First-principles data

Mn6CuAlC2 [P4/mmm] | PET-OMat-S (machine-learned potential) | C44: 60.36 GPa
double perovskite MgBa2TeO6 | r2SCAN | lowest optical-branch frequency at the BZ center (negative for an imaginary mode): 127.1 1/cm
CdZnS2 [P3m1], +3% biaxial strain in the (0001) plane | Stillinger-Weber (force field) | energy difference ΔE with respect to the unstrained lattice: 18.58 meV atom⁻¹ | ⟨σ_∥⟩ (tension positive): 4.342 GPa
BaHgPb [C2/m] | PBE+D3 | N(E) within ~0.2 eV of E_F: 0.257 states/eV per atom
MoSnS4, sheet | PBE | N(E) within ~0.2 eV of E_F: 0.383 states/eV per atom
AgAlSSe [R3m] | revPBE+D3(BJ) | lowest optical-branch frequency at the BZ center (negative for an imaginary mode): 32.98 1/cm
NiAuGe2 [Pmn21] | PET-OMat-S (machine-learned potential) | heat of formation: -0.05 eV atom⁻¹
alpha-Si3N4, under biaxial strain of -1.5% in the (0001) plane | PBEsol | calculated E_g: 4.82 eV; vs observed: unstrained Si3N4 (P31c): optical gap = 5.6 eV (powder, diffuse reflectance edge)
AgCuCoSn [Pmm2] | PET-OMat-S (machine-learned potential) | heat of formation: 0.10 eV atom⁻¹
ZnSc2PbO6 [P-6m2] | r2SCAN (remark: doubtful: it includes the strain energy of another functional's geometry) | heat of formation: -2.36 eV atom⁻¹
LaCeCu2Sn2 [P-3m1] | MACE-MPA-0 (machine-learned potential) | heat of formation: -0.54 eV atom⁻¹
ZrWC [P3m1] | PET-OMat-S (machine-learned potential) | V/N: 14.5 Å³/atom